crystal	symmetry	system	method	remark	result	measured
rhombohedral rubidium bisulfide	R3m, #160	neutral S interstitial, supercell of 36 atoms	r2SCAN	-	theoretical largest energy gap near the Fermi level 3.296 eV; theoretical ε(lowest unoccupied) − ε(highest occupied) 3.296 eV	-
Pd2Ge	P31m	Bi substituting for Ge (site 1 of 2), 1 in 9	r2SCAN	-	lattice constant a 6.851 Å; cell length c 3.438 Å; mean distance between the dopant and its 9 nearest neighbours 2.707 Å; relative change in mean atomic volume 3.304 %	-
trigonal TaSn3S7Se	P3m1, #156	Nb at the Ta position, 1 out of 4	PET-OMat-S (machine-learned potential)	doubtful: it includes the strain energy of another functional's geometry	ΔE_sub 0.0 eV	-
orthorhombic YAuAl	Pnma, #62	-	r2SCAN	-	mean density of states in a window of roughly ±0.4 eV centred on E_F 0.464 states/eV per atom	-
tetragonal Fe5Co4Ni	P4/m, #83	-	SevenNet-0 (machine-learned potential)	doubtful: it relaxed to a cell whose proportions differ from the given one's by over 8%; without LO-TO splitting	highest optical phonon frequency at Γ 241 cm^-1	-
orthorhombic LaNi2Ga5	Immm, #71	-	PET-OMat-S (machine-learned potential)	-	ΔE_f -0.5 eV atom⁻¹	-
tetragonal Pt2CuAl	P4/mmm, #123	-	PBEsol	-	mean density of states in a window of roughly ±0.4 eV centred on E_F 0.209 states/eV per atom	-
tetragonal silver indium disulfide	-	Rh at the In position, 1 out of 8	PBEsol	doubtful: the moment doesn't fit the electron count, so bands are partly filled on this k-mesh	M_tot per cell 0.834 Bohr magnetons; largest single-site spin moment (m_max) 0.363 Bohr magnetons	-
rhombohedral Au3SnBi3	R-3, #148	(0001) surface, 11.3-Å-thick slab	MS-B86bl	-	work function 4.2 eV	-
hexagonal YAgAl	P-62m, #189	(10-10) surface, 18.6-Å-thick slab	r2SCAN	-	surface formation energy 1.4 J/m2	-
orthorhombic InGaAl3Sb5	Imm2, #44	(010) surface, 4.4-Å-thick slab	LDA	-	E_vac − E_VBM 5.1 eV	-
tetragonal PdCu3	I4/mmm, #139	(100) surface, 9.2-Å-thick slab	r2SCAN	-	mean nearest-neighbour (NN) spacing 2.544 Å; height difference between the highest and lowest nuclei in the film 7.482 Å; minimum interatomic distance 2.525 Å	-
monoclinic La2RhAl4Ge2	C2/m, #12	neutral interstitial H, supercell of 36 atoms	r²SCAN+SOC	-	mean density of states in a window of roughly ±0.4 eV centred on E_F 0.369 states/eV per atom	-
triclinic SrCuO4	P-1, #2	(001) surface, 18.4-Å-thick slab	HSE06	-	theoretical electronic band gap 0.0 eV	-
cubic perovskite barium zirconium oxide	-	Si at the O position, with 8.33% silicon	evGW@r²SCAN	doubtful	theoretical largest energy gap near the Fermi level 1.892 eV	undoped BaZrO3 (Pm-3m): band gap 4.97 eV (powder, 295 K, diffuse reflectance)
alpha-cristobalite germanium(IV) oxide	-	(100) surface, 12.5-Å-thick slab	TM	-	E_vac − E_VBM 8.0 eV	-
tetragonal TaRuCo2	I4/mmm, #139	(100) surface, 7.4-Å-thick slab	HSE06	-	mean density of states in a window of roughly ±0.2 eV centred on E_F 0.574 states/eV per atom	-
tetragonal HfPtPd2	I4/mmm, #139	(100) surface, 5.9-Å-thick slab	PBEsol	-	work function 4.4 eV	-
Nb3WMo2	Cm	(010) surface, 8.0 Å film	r2SCAN	-	mean density of states in a window of roughly ±0.2 eV centred on E_F 0.980 states/eV per atom	-
rhombohedral La2AuAl6Ge4	R-3m, #166	-	PET-OMAD-S (machine-learned potential)	without LO-TO splitting	highest optical phonon frequency at Γ 293 cm^-1	-
rhombohedral RuCo2Ni	R3m, #160	(11-20) surface, 5.1-Å-thick slab	HSE06	doubtful: the run may have ended in a false, metastable or unconverged electronic or spin state	mean density of states in a window of roughly ±0.2 eV centred on E_F 0.207 states/eV per atom; spin polarization around the Fermi energy 41.95 %; largest single-site spin moment (m_max) 2.213 Bohr magnetons	-
monoclinic rubidium polyphosphate	P21/c, #14	K at the Rb position, 1 out of 8	HSE06	-	lattice constant a 6.553 Å; lattice constant b 4.267 Å; cell length c 13.26 Å; mean distance between the dopant and its 7 nearest neighbours 2.968 Å; relative change in mean atomic volume -0.989 %	-
rhombohedral Sc4S	R-3m, #166	(10-11) surface, 5.8-Å-thick slab	PBEsol	doubtful: the cells may differ in a second way, such as a distortion that only some of them made, so their differences needn't come from the stated change	work function 3.4 eV	-
Ni4MnFe3	I4/mmm	-	HSE06	doubtful: it includes the strain energy of another functional's geometry	mixing energy relative to NiFe and NiMn in the P4/mmm structure 117.6 meV per atom	-
CsVSSe2	P-1	-	PBEsol	-	magnetic moment 0.1 μ_B/atom	-
Hf5Fe4Pd	P4/mmm	-	HSE12s	doubtful	mean density of states in a window of roughly ±0.2 eV centred on E_F 0.211 states/eV per atom	-
NbMo4	Fmmm	-	PET-MAD-S 1.6 (machine-learned potential)	without LO-TO splitting	highest optical phonon frequency at Γ 213 cm^-1	-
Li2PtH6	Fm-3m	(111) surface, 11.4 Å film	PBEsol	-	electron affinity χ 3.1 eV	-
rhombohedral MgPbF6	R-3, #148	Sn at the Pb position, 1 out of 4	DD-RSH-CAM	-	theoretical largest energy gap near the Fermi level 9.530 eV; theoretical ε(lowest unoccupied) − ε(highest occupied) 9.530 eV	-
stannite Cu2HgSnTe4	-	Mo at the Sn position, 1 out of 4	PBEsol	doubtful	ΔE_sub 1.8 eV	-
Pb7STe6	C2/m	Na substituting for Pb (site 4 of 4), 1 in 21	r2SCAN	-	ΔE_sub -0.5 eV	-
rhombohedral SrY2Al9	R-3m, #166	neutral vacancy on the Sr sublattice, supercell of 48 atoms	HSE06	-	mean density of states in a window of roughly ±0.4 eV centred on E_F 0.364 states/eV per atom	-